First-principles data

Calculations on Lu(H2PO2)3 (C2/m) with DFT (r2SCAN) yield a highest Γ-point phonon frequency without LO–TO splitting of 2466 cm^-1.

Calculations on CuSiBO4 (I-4) with DFT (r2SCAN) yield an electron DOS mass of 0.50 mₑ, a m*$_e$ along the lightest axis of 0.49 mₑ, a largest principal value of the conduction-band effective mass tensor of 0.54 mₑ, a vertical energy gap from the conduction band edge to the next band up of 3.24 eV, a density of states effective mass of holes m$_{dh}$ of 22.43 mₑ and a m$_h$* along the lightest direction of 11.50 mₑ.

With DFT (r2SCAN), we obtain for CuAlSi2As4 (I-4) a net magnetic moment μ of 0.00 μ_B/atom.

Calculations on Nb5Si3 (I4/mcm) with r2SCAN, from the Fermi surface yield an average unscreened plasma frequency of 3.64 eV.

With G₀W₀@r2SCAN, we obtain for KTaO$_2$(OH)$_2$ (Ama2, No. 40) a lowest direct E$_g$^QP (G0W0 from r2SCAN) of 5.58 eV and a lowest direct bandgap relative to the fundamental bandgap (one-shot GW from r2SCAN) of 0.29 eV.

Calculations on ZrIn3 (I4/mmm) with DFT (r2SCAN) yield a 300 K resistivity of 8-nm-wide square nanowires calculated with the r²SCAN functional of 34.8 uOhm cm.

Calculations on CaAuCl$_3$ (P2/m, No. 10) with HSE06, on the structure from r2SCAN+rVV10 yield an ion-clamped dielectric constant from the HSE06 hybrid functional of 2.91.

With DFT-PBEsol, we obtain for Ac$_2$Hg$_2$TlGa$_5$ (P-4m2, No. 115) a density of 10.16 g/cc and a density of states at the Fermi energy of 0.15 per eV per atom.

With r2SCAN+rVV10, we obtain for SrCrTe2 (Cmcm) a hole effective mass in the heaviest direction of 0.65 mₑ, a splitting between the top two valence bands at the VBM of 0.16 eV, a smallest splitting between the lowest and next conduction bands near the conduction band minimum of 0.27 eV and a minimum VB1–VB2 splitting over states near the VBM of 0.00 eV.

With DFT (r2SCAN), we obtain for Rb2IrAs2 (Amm2) a heat of formation of -0.41 eV per atom.

Calculations on Li$_3$VS$_4$ (I-42m, No. 121) with r2SCAN, of the electrons alone, at long wavelengths yield a refr. index of 2.150 and a Δn of 0.011.

Calculations on orthorhombic silicon diselenide (Ibam, No. 72) with r2SCAN+rVV10 yield a theoretical Kane parameter E$_p$ for the transition across the lowest direct bandgap of 0.02 eV and a theoretical absorption onset offset E$_{onset}$ − E$_g$ of 0.84 eV.

With DFT (r2SCAN), we obtain for RbBa$_3$Bi$_4$O$_{12}$ (R32, No. 155) an ω$_p$,mid/ω$_p$,max (principal values) of 0.81, a mean imaginary relative permittivity ε″ due to interband transitions in the 800–2500 nm range of 3.6, a ⟨σ$_{abs}$⟩/V over the 700–1350 nm band for a small sphere in H₂O of 37.7 μm² per μm³ and a ⟨σ$_{abs}$⟩/V over the 400–700 nm band for a small sphere in H₂O of 8.1 μm² per μm³.

With hybrid DFT (HSE06), we obtain for Rb2Ge2O5 (Cc) a theoretical direct band gap of 4.70 eV.

Calculations on NaCl3 (Pnma) with DFT (r2SCAN) yield a heat of formation of -1.03 eV per atom.

Calculations on TcSeS (F-43m, No. 216) with hybrid DFT (HSE06) yield a theoretical bandgap of 0.63 eV.

With DFT (r2SCAN), we obtain for MnP-type platinum silicide a TD-DFT optical penetration depth δ$_p$ at λ = 30.4 nm of 16.0 nm, a TD-DFT optical penetration depth δ$_p$ at λ = 58.4 nm of 8.7 nm, a reflectivity at 30.4 nm (TDDFT) of 1.19 % and a reflectivity at 58.4 nm (TDDFT) of 17.1 %.

With r2SCAN+rVV10, we obtain for Ca$_2$Os$_2$I (P6$_3$/mmc, No. 194) a net magnetic moment μ of 0.00 μ_B/atom.

Calculations on TiSi$_5$N$_8$ (I-4, No. 82) with DFT (r2SCAN) yield a cell volume per atom of 10.1 Å³ per atom.

Calculations on Mg$_2$RhH$_2$ (I4/mmm, No. 139) with a learned potential, on a structure that the potential relaxed and DFT didn't yield a V$_{MLIP}$ (MLIP-relaxed geometry, not DFT-relaxed) of 11.01 Å³ per atom, a MLFF formation energy E$_{form}$ of the MLFF-optimised structure without DFT re-optimisation of -0.101 eV per atom and a MLP-predicted formation energy with respect to competing phases for a structure relaxed by the MLP only, without DFT of 277 meV/atom.

Calculations on InGeTe (P-3m1) (temperature: 600, doping: 20) with a constant relaxation time in r2SCAN with spin-orbit coupling yield a S (n-type, 10²⁰ cm⁻³, 600 K, constant τ) of -67 μV K⁻¹ and a p-type Seebeck coefficient S (CRTA, p = 10²⁰ cm⁻³, T = 600 K) of 94 μV K⁻¹.

Calculations on LaCuTeS (P2$_1$/c, No. 14) with DFT (r2SCAN) yield a cell volume per atom of 23.8 Å³ per atom. Experimentally, it has a volume of 23.46 Å³/atom (153 K, diffraction).

Calculations on CsNaTiO$_3$ (Cmcm, No. 63) with r2SCAN+rVV10 yield an orientation-averaged dn/dp of 7.06 10⁻³ per GPa, a stress-optical constant C$_{max}$ of 3.4 per TPa, a maximum acousto-optic figure of merit M$_2$ for longitudinal waves of 3.57 10⁻¹⁵ s³/kg and a maximum n⁷p²/(ρv) for Brillouin scattering of 128.4 10⁻⁹ m² s/kg.

With G₀W₀@r2SCAN, we obtain for NaIn2AlTe4 (I222) (start: r²SCAN) a lowest direct E$_g$^QP (G0W0 from r2SCAN) of 2.13 eV and a lowest direct bandgap relative to the fundamental bandgap (one-shot GW from r2SCAN) of 0.03 eV.